Computed values

Crystal  Symmetry  Case  Method  Remark  Maximum zone-center phonon frequency (no LO-TO splitting) [1/cm]  experimental value
O8PbSiSn2  Cmmm  -  r²SCAN  without LO-TO splitting  786  -
GeRu2Zn  P4/mmm  -  HSE06  without LO-TO splitting  227  -
Hg4MgS4Te  Imm2  -  r²SCAN  without LO-TO splitting  340  -
NaLu2NbO6  R3  -  PBEsol  without LO-TO splitting  688  -
titanium nitride  P-62m  in the TiO lattice  r²SCAN  without LO-TO splitting  765  -
Ag3Bi  Pmmn  -  MACE-MPA-0 (machine-learned potential)  without LO-TO splitting  121  -
SeSiY2  P4/mmm  -  PET-OMat-S (machine-learned potential)  without LO-TO splitting  263  -
copper aluminum ditelluride  P-4m2  -  PBEsol  without LO-TO splitting  344  -
Ti2GaGe3  Amm2  +0.8% biaxial strain in the (001) plane  PBEsol  without LO-TO splitting  291  -
AlCoIrZr  F-43m  (001) biaxial strain, ε = -1.2%  HSE06  without LO-TO splitting  292  -
K2Te2Zn  Ibam  -  HSE06  without LO-TO splitting  185  -
barium aluminum niobate  Fm-3m  -  PBEsol  without LO-TO splitting  760  -
potassium hydrosulfide  P21/m  (001) biaxial strain, ε = -2.4%  r²SCAN  without LO-TO splitting  2652  -
zirconium trisulfide  P21/m  [100] axis strained by +2%, remaining dimensions unchanged  PET-OMat-S+D3(BJ) (machine-learned potential)  without LO-TO splitting  516  unstrained ZrS3 (P21/m): highest zone-centre phonon = 529 cm⁻¹ (298 K, Ag mode, Raman)
TaPt2  Immm  at 6 GPa  HSEsol  without LO-TO splitting  187  -
Hf2O9PbSr3  P-3m1  in the Ba3Hf2PbO9 lattice  PBEsol  without LO-TO splitting  789  -
BaO6Pb2Ti  P4mm  -  r²SCAN  without LO-TO splitting  791  -
Ba2BiO6Os  R-3  +0.75% uniaxial strain parallel to [1-100]  MACE-MPA-0 (machine-learned potential)  not the ground state; without LO-TO splitting  662  -
AuK4P2Rb  R-3m  -  LDA  without LO-TO splitting  321  -
InB2P2Sb  P3m1  -  HSE06  without LO-TO splitting  719  -
BiCsF6Rb2  R3  -  r²SCAN  without LO-TO splitting  427  -
Rb2ZrCl6  R-3  +2.4% biaxial strain in the (11-20) plane  rVV10  without LO-TO splitting  317  -
CsLaO2  R3m  -  PET-MAD-S 1.6 (machine-learned potential)  without LO-TO splitting  415  -
NbRuSi2  P4/nmm  -  PBEsol  without LO-TO splitting  378  -
cinnabar-type HgSe  P3221  -  MACE-MPA-0+D3(BJ) (machine-learned potential)  without LO-TO splitting  204  HgSe (F-43m): highest zone-centre phonon = 132 cm⁻¹ (far-infrared reflectivity)
AgCu5  Cmmm  -  PET-OMat-S (machine-learned potential)  without LO-TO splitting  223  -
CuScTi  P4/nmm  -  PET-OMAD-S (machine-learned potential)  without LO-TO splitting  288  -
CaF6NaRb2  Fm-3m  pressurized to 6 GPa  r²SCAN  without LO-TO splitting  498  -
BeSb2Sr2  Cmc21  -  PBEsol  without LO-TO splitting  481  -
HgTe3Zn2  Imm2  -  PBEsol  without LO-TO splitting  183  -
MnP-type platinum monogermanide  -  -  HSE06  without LO-TO splitting  259  -
GeSiW  P-62m  -  PBEsol  without LO-TO splitting  400  -